| formula | symmetry | case | measured | theory | atomic volume [Å³/atom] |
|---|---|---|---|---|---|
| Cd1 In1 Ti10 | C2/m | - | - | hybrid DFT (HSE06) | 17.7 |
| Nb2SiP | P4mm | - | - | PET-OMat-S (machine-learned potential) | 15.9 |
| CaPb2WO6 | C2/m | - | - | DFT (PBEsol) | 14.0 |
| Ca2Zn3S4Te | R3m | - | - | DFT (r2SCAN) | 25.3 |
| Mo3 Nb2 Ta1 | Cmm2 | - | - | PET-OMAD-S (machine-learned potential) | 16.4 |
| Ga1 La4 Mg3 | R-3m | -1.5% uniaxial strain along [1-100] | - | DFT (PBEsol) | 28.3 |
| Mo7 Ta1 | Im-3m | - | - | DFT (PBEsol) | 15.6 |
| La3 S6 Y1 | P3m1 | - | - | PET-OMAD-S+D3(BJ) (machine-learned potential) | 24.1 |
| Ba4 Mg1 Te5 | R-3m | - | - | PET-OMAD-S+D3(BJ) (machine-learned potential) | 36.5 |
| Br1 Sb1 Se1 | P3m1 | - | - | r2SCAN+D3(BJ) | 29.9 |
| zinc blende AlAs | - | -0.75% biaxial strain in the (001) plane | unstrained AlAs (F-43m): volume 22.67 Å³/atom (diffraction) | PET-OMat-S (machine-learned potential) | 23.4 |
| pyroxene-type BiGaO3 | - | +2.4% uniaxial strain along [001] | - | PET-OMAD-S (machine-learned potential) | 14.0 |
| Ge2 Hf1 Pt2 | I4/mmm | - | - | DFT (PBEsol) | 17.0 |
| BaAgP | P-6m2 | -3% uniaxial strain along [0001] | unstrained BaAgP (P63/mmc): volume 25.76 Å³/atom (diffraction) | hybrid DFT (HSE06) | 25.7 |
| Y6Mg2AlIn3 | I4mm | - | - | hybrid DFT (HSE06) | 26.1 |
| Mo3 Se8 W1 | P-6m2 | -0.75% uniaxial strain along [11-20] | - | HSE06+D3(BJ) | 18.8 |